First-principles data

formula, space group, system, method, remark, result, expt.
CuAsSe, "P2₁/m, No. 11", in the unit cell of AgAsSe, r2SCAN, -, mean density of states in a window of roughly ±0.2 eV centred on EF 0.152 states/eV per atom, -
Pb₂CdBr₆, "P-31m, No. 162", "-1.5% [11-20] uniaxial strain, lateral dimensions fixed", r2SCAN+rVV10, -, E(ε) − E(0) 1.047 meV atom⁻¹; uniaxial stress (tension positive) -0.574 GPa, -
Mg₂AlSbN₄, "Pmn2₁, No. 31", -, OFR2, -, calculated band-gap energy 1.82 eV, -
Al₃BN₄, "R3m, No. 160", -, CAM-B3LYP, -, calculated Eg^dir 8.661 eV, -
BiScOS₂, "P4/nmm, No. 129", -, MACE-MPA-0 (machine-learned potential), -, enthalpy of formation -1.44 eV atom⁻¹, -
Cs₂CuAuCl₂Br₄, "I4/mmm, No. 139", uniaxial [100] strain of -3%, PBEsol, doubtful, mh* (harmonic average over directions) 0.296 m_0, -
C₁₀H₄Cl₂N₄S₄, "P2₁/c, No. 14", -, LDA, doubtful: it includes the strain energy of another functional's geometry, enthalpy of formation 0.01 eV atom⁻¹, -
zinc-blende InSb, F-43m, -, r2SCAN, -, mean atomic volume 35.3 Å^3/atom, volume 33.85 Å³/atom (diffraction)
AsTlF₆, "R-3, No. 148", -, r2SCAN, -, mean atomic volume 15.1 Å^3/atom, -
W6Ru7, R-3m, -, r2SCAN, without LO-TO splitting, highest optical phonon frequency at Γ 321 cm-1, -
sulfur (S), "P3₂21, No. 154", -, PBEsol, -, mean atomic volume 24.8 Å^3/atom, "S (Fddd): volume 25.76 Å³/atom (298 K, diffraction)"
Sr₂HfTiO₆, "P4mm, No. 99", -, MACE-MPA-0 (machine-learned potential), -, lowest optical phonon frequency at Γ (imaginary shown as negative) -196.4 cm-1, -